## Al2GaAs3 (P3m1, no. 156)
PBEsol0 results
theoretical band-gap energy: 2.6 eV

## InB7N8 (Cmm2, no. 35), at a pressure of 8 GPa
HSE06@PBE results
theoretical band-gap energy: 3.8 eV

## Li2Be2CTe (P4mm), at 15 GPa
DFT-PBE results
theoretical band-gap energy: 0.0 eV

## Ga4Pt4YLa (P4mm, no. 99), biaxial ε∥ = -1%, (001) plane
DFT-r2SCAN results
theoretical band-gap energy: 0.0 eV

## MnGeO4 (Cmmm, no. 65), biaxial ε∥ = -1%, (001) plane
DFT-PBE results
theoretical band-gap energy: 0.6 eV

## ordered Mg0.75Zn0.25O (P4/mmm, no. 123)
PBE0 results
theoretical band-gap energy: 5.4 eV

## CoCl2, two-dimensional (2D) nanosheet, uniaxially strained in-plane by +2%, normal to a shortest lattice vector, remaining dimensions unchanged
DFT-r2SCAN results
theoretical band-gap energy: 1.6 eV

## ordered Sn0.75Ge0.25Se2 (P2/m, no. 10)
r2SCAN+rVV10 results
theoretical band-gap energy: 0.3 eV

## ordered GaSe0.75S0.25 (P3m1, no. 156), ordering with P3m1 symmetry, 0% of pairs unlike
HSE06@PBE results
theoretical band-gap energy: 1.7 eV

## MnBr2 (C2/m, no. 12), biaxial ε∥ = +0.8%, (001) plane
r2SCAN+rVV10 results
theoretical band-gap energy: 2.8 eV
expt.: MnBr2 (P-3m1): band gap 4.4 eV (film, 1 layer, 1.7 K, scanning tunnelling spectroscopy)

## orthorhombic ZnSiN2 (Pna2_1, no. 33), under +4.5% shear between [010] and [001]
HSE06@PBE results
theoretical band-gap energy: 4.6 eV

## MgHfSb2 (R-3m)
DFT-PBE results
theoretical band-gap energy: 0.0 eV

## ordered Sn0.875Si0.125 (P3m1, no. 156), +1.5% biaxial (0001) strain at constant perpendicular cell length
DFT-r2SCAN results
theoretical band-gap energy: 0.0 eV

## sphalerite-type CdSe, uniaxially strained by +3% along [001]
GW (G₀W₀@LDA) results
theoretical band-gap energy: 1.0 eV
expt.: unstrained CdSe (sphalerite, F-43m): band gap 1.7 eV (300 K, direct)

## SrBaZr2O6 (Fm-3m)
DFT-PBE results
theoretical band-gap energy: 3.2 eV

## Sn3Sb2 (Pn-3m, no. 224), biaxial ε∥ = -1%, (001) plane
DFT-PBE results
theoretical band-gap energy: 0.0 eV
expt.: unstrained Sn3Sb2 (phase not stated): band gap 0 eV (a metal, no gap)

## LiBGeO4 (I-4, no. 82), under +1.5% shear between [110] and [001]
DFT-PBE results
theoretical band-gap energy: 4.5 eV

## MoTi2CN2 (P-3m1, no. 164), uniaxially strained by +1.6% along [1-100]
WC results
theoretical band-gap energy: 0.0 eV

## CrWTa2N2 (P4mm, no. 99)
DFT-r2SCAN results
theoretical band-gap energy: 0.0 eV

## Al4CuPt (P4/mmm, no. 123)
DFT-PBE results
theoretical band-gap energy: 0.0 eV

## K4ZnP2 (R-3m), +4.5% biaxial strain in the (0001) plane
DFT-PBEsol results
theoretical band-gap energy: 0.8 eV

## Ag2CuSn (P21/m)
DFT-PBE results
theoretical band-gap energy: 0.0 eV

## PbZnS2 (R-3m)
rev-vdW-DF2 results
theoretical band-gap energy: 0.0 eV

## AlSc2YN4 (Pm, no. 6)
GW (G₀W₀@PBEsol) results
theoretical band-gap energy: 2.6 eV